Calculated properties

compound & space group & system & method & remark & result & experiment \\
\hline
W3Se2Te4 & P-6m2 & +2% biaxial strain in the (0001) plane, other dimensions held & N12-SX & - & calculated energy gap 0.44 eV & - \\
Ta3Nb2C5 & Immm & +1.5% biaxial strain in the (010) plane & DFT-r2SCAN & - & cell volume per atom 11.4 Å^3/atom & - \\
InBi & P4/mmm & at 2 GPa & DFT-r2SCAN & - & cell volume per atom 28.6 Å^3/atom & InBi (P4/nmm) at ambient pressure: volume 29.88 Å³/atom (diffraction) \\
V$_2$MoO$_6$ & P$\bar{3}$1m & - & revTPSS & - & density of states N(E) averaged over approximately E$_F$ ± 0.2 eV 0.299 states/eV per atom; spin polarisation of the electronic states near the Fermi level 88.99 %; maximum site-projected spin moment 1.392 μB & - \\
MoNiAg$_2$Al$_6$ & Amm2 & uniaxial strain ∥ [100]: -3% & EAM (force field) & - & elastic strain energy 3.288 meV/atom; uniaxial tensile stress (negative in compression) -1.751 GPa & - \\
C3ClN & P21/m & - & r²SCAN+D3(BJ) & - & ΔE$_f$ 0.60 eV/atom & - \\
NaScW$_2$O$_8$ & P$\bar{3}$m1 & - & DFT-r2SCAN & doubtful & harmonic mean of the directional hole effective masses 3.741 m₀ & - \\
IrCuAl & Imma & cell parameters taken from CoCuAl & DFT-PBEsol & - & mean NN distance 2.459 Å; average nearest-neighbor distance at the 6-coordinate Ir site 2.357 Å & - \\